First-principles data

Calculations on a carbon atom occupying a germanium lattice site (C_Ge) (next to 4 Si) in Sn3Ge2Si7 (space group Cm) (1 in 6) with r²SCAN yield an a-axis length of 13.20 Å, a b-axis length of 3.988 Å, a lattice parameter c of 11.46 Å, an average distance from the impurity site to the 4 nearest atoms of 2.013 Å and a relative change in volume per atom of -3.913 %.
Calculations on La2Sb (space group Pnma) with r²SCAN yield an average volume per atom of 32.4 A^3/atom. Measurements on La2Sb (I4/mmm) find a volume of 32.32 Å³/atom (diffraction).
Calculations on the (110) surface of PdCrO4 (space group I41md) (4.5 Å film) with GGA-PBEsol yield an electron affinity of 6.03 eV.
Calculations on Y3Cu2Zn4 (space group C2/m) with WC yield an electronic DOS in a window of about ±0.2 eV centered on the Fermi energy of 0.852 states/eV per atom.
With DSH, we obtain for a neutral He interstitial in CuSeO4 (space group C2/c) (36-atom cell) a calculated largest gap near EF of 6.521 eV, a calculated energy gap between occupied and unoccupied states of 6.521 eV, a M_tot per cell of 6 μB and a max. atomic spin moment ms of 0.883 μB.
Calculations on a neutral Nb vacancy in Hf4NbN4 (space group I4/m) (36-atom cell) with r²SCAN yield an average outward displacement of the defect's nearest neighbors of 0.037 Å and a largest displacement of a host atom of 0.072 Å.
With AM05, we obtain for a silicon atom occupying an aluminum lattice site (Si_Al) in AlV3Zr2 (space group R-3m) (1 in 4) an electronic DOS in a window of about ±0.4 eV centered on the Fermi energy of 1.507 states/eV per atom.
With r²SCAN+D3(BJ)-ATM, we obtain for Zr2ThO6 (space group C2/m) (remark: doubtful: it includes the strain energy of another functional's geometry) a formation energy from the elements of -3.84 eV atom⁻¹.
Calculations on Al3Fe4V (space group P4/mmm) with PBEsol+DMFT yield a largest long-lived d-shell local moment in the paramagnetic state of 0.581 μB and a maximum equal-time d-shell moment of 1.790 μB.
Calculations on Ag3CdSc8 (space group C2/m) with MACE-MPA-0 (machine-learned potential) yield a bulk elastic modulus of 54 GPa.
Calculations on a neutral copper vacancy defect (Vac_Cu) (6-fold site) in SnCu5 (space group F-43m) (24-atom cell) with HSE yield an electronic DOS in a window of about ±0.4 eV centered on the Fermi energy of 0.319 states/eV per atom.
With r²SCAN+rVV10, we obtain for TiZrAs2TeSe (space group Imm2) a calculated band gap of 0.00 eV.
Calculations on a neutral zirconium vacancy defect (Vac_Zr) (next to 3 Ni, 6 Si and 5 Zr) in NiZr4Si4 (space group C2/m) (27-atom cell) with r²SCAN+SOC (remark: doubtful: the average over energy may be far from the value at the Fermi level itself, and can even change the other way) yield an electronic DOS in a window of about ±0.4 eV centered on the Fermi energy of 0.452 states/eV per atom.
Calculations on SnZnPb2Se2Te2 (space group P-1) with MACE-MPA-0 (machine-learned potential) yield a θD from elastic constants of 157.5 K.
With r²SCAN, we obtain for YSbS3 (space group P21/m) an a-axis length of 7.553 Å, a b-axis length of 4.012 Å and a lattice parameter c of 7.722 Å.
Calculations on an arsenic atom occupying an antimony lattice site (As_Sb) (next to 4 Ca and 8 Sb) in CaSb2 (calcium diantimonide) (space group Fddd) (1 in 16) with GGA-PBEsol (remark: doubtful) yield an electronic DOS in a window of about ±0.4 eV centered on the Fermi energy of 0.323 states/eV per atom.
With HSE, we obtain for a (100)-oriented surface of HfGeO4 (hafnium germanate) (space group P-421m) (4.6 Å film) a calculated band gap of 4.58 eV.
With HISS, we obtain for the (11-20) surface of Ni2In3 (space group P-3m1) (8.7 Å film) (remark: doubtful: it includes the strain energy of another functional's geometry) a surface energy of 1.18 J m-2.
Calculations on the MgCaSrAsSb(100) surface (space group Cmc21) (9.0 Å film) with PET-OMAD-S (machine-learned potential) yield a surface energy of 0.82 J m-2.
With r²SCAN, we obtain for the Pd2ZrO6(11-20) surface (space group P-31m) (5.1 Å film) a surface energy of 1.54 J m-2.
With GGA-PBEsol, we obtain for Na substituting for Ag in Ti2Ag (space group I4/mmm) (20% Na) an electronic DOS in a window of about ±0.4 eV centered on the Fermi energy of 0.839 states/eV per atom.
With HSEsol, we obtain for the (11-20) surface of RbLiRuF6 (space group P312) (5.3 Å film) (remark: doubtful: the run may have ended in a false, metastable or unconverged electronic or spin state) an electron affinity of 4.99 eV.
Calculations on the ordered Mg0.2Zn0.8Pt(110) surface (space group P4/mmm) (8.1 Å film) with r²SCAN+SOC (remark: doubtful: it includes the strain energy of another functional's geometry) yield a surface energy of 1.76 J m-2.
With GGA-PBEsol, we obtain for Co4TaSc3 (space group P4/mmm) an electron spin polarization in an energy window around EF of 10.68 % and a max. atomic spin moment ms of 0.558 μB.
Calculations on Zn3Sr (space group Pmmn) with OFR2 yield an electronic DOS in a window of about ±0.2 eV centered on the Fermi energy of 0.423 states/eV per atom.
With GGA-PBEsol, we obtain for a cadmium atom occupying a magnesium lattice site (Cd_Mg) (14-fold site) in La4Mg3Ge (space group P4/mmm) (1 in 12) an electronic DOS in a window of about ±0.4 eV centered on the Fermi energy of 0.971 states/eV per atom.
With r²SCAN+rVV10, we obtain for a lead atom occupying an arsenic lattice site (Pb_As) (4-fold site) in Rh4TiCa2As3 (space group P-4m2) (1 in 9) an electronic DOS in a window of about ±0.4 eV centered on the Fermi energy of 0.600 states/eV per atom.
With HSEsol, we obtain for the Ni2PdPtFe6(110) surface (space group P4mm) (7.5 Å film) a calculated band gap of 0.00 eV.
With r²SCAN+SOC, we obtain for a neutral Mg vacancy (site 1 of 2) in Mg2HfZrRh4 (space group P4/mmm) (32-atom cell) an electronic DOS in a window of about ±0.4 eV centered on the Fermi energy of 0.278 states/eV per atom.
With r²SCAN, we obtain for a lead atom occupying an indium lattice site (Pb_In) in InRhFeHf (space group F-43m) (1 in 8) an electronic DOS in a window of about ±0.4 eV centered on the Fermi energy of 0.556 states/eV per atom, an electron spin polarization in an energy window around EF of -7.25 %, a M_tot per cell of 18.45 μB and a max. atomic spin moment ms of 2.540 μB.
Calculations on the SnTi2Ca2O8(110) surface (space group C2/m) (10.5 Å film) with HSE yield a calculated minimum vertical band gap of 4.889 eV.
With optB88-vdW, we obtain for the In5N2P3(010) surface (space group Cm) (5.8 Å film) (remark: doubtful: it includes the strain energy of another functional's geometry) a surface energy of 0.89 J m-2.